Simulation summary

We ran DFT (PBEsol) on Li₂PBiO₆ (R3, #146) and found that its volume is 10.3 Å^3/atom.
We ran DFT-LDA on TaVO5 (Pm) and found that its volume is 11.7 Å^3/atom. As measured, TaVO5 (Pnma) has a volume of 16.19 Å³/atom (diffraction).
When TaRb₃O₈ (I4̄2m, #121) (+2.4% uniaxial strain along [100]) is calculated with r2SCAN meta-GGA, the volume is 17.0 Å^3/atom. Measurements on unstrained TaRb3O8 (I-42m) find a volume of 16.76 Å³/atom (diffraction).
When Ti₂CaSrO₆ (Imm2, #44) is calculated with DFT (PBEsol), the volume is 11.5 Å^3/atom.
When Ni₅Pt₄Fe₂Pd (Pmm2, #25) is calculated with MACE-MPA-0 (machine-learned potential), the volume is 13.3 Å^3/atom.
We ran MACE-MPA-0 (machine-learned potential) on zinc-blende CdO (+2% biaxial strain in the (110) plane) and found that its volume is 17.4 Å^3/atom. As measured, unstrained CdO (Fm-3m) has a volume of 12.94 Å³/atom (diffraction).
When PtCu4Al2 (R3m) (-0.8% uniaxial strain along [0001]) is calculated with DFT (PBE), the volume is 13.6 Å^3/atom.
When HfLi₅P₃ (C2/c, #15) (-1.6% biaxial strain in the (001) plane) is calculated with CHGNet 0.3.0+D3(BJ) (machine-learned potential), the volume is 16.4 Å^3/atom.
When TiMg₂GeO₆ (R3, #146) (+2.4% biaxial strain in the (0001) plane) is calculated with MACE-MPA-0+D3(BJ) (machine-learned potential), the volume is 10.5 Å^3/atom.
We ran PET-OMAD-S (machine-learned potential) on simple cubic Sb (at 4.5 GPa) and found that its volume is 26.8 Å^3/atom. As measured, Sb (Pm-3m) at ambient pressure has a volume of 31.55 Å³/atom (diffraction).
We ran DFT (PBEsol) on W₂C (Pbcn, #60) and found that its volume is 12.3 Å^3/atom.
When cubic TiSrO₃ (Pm3̄m, #221) (+4.5% biaxial strain in the (001) plane) is calculated with PET-OMAD-S (machine-learned potential), the volume is 12.6 Å^3/atom. When unstrained TiSrO3 (Pm-3m) is measured, the volume is 11.91 Å³/atom (diffraction).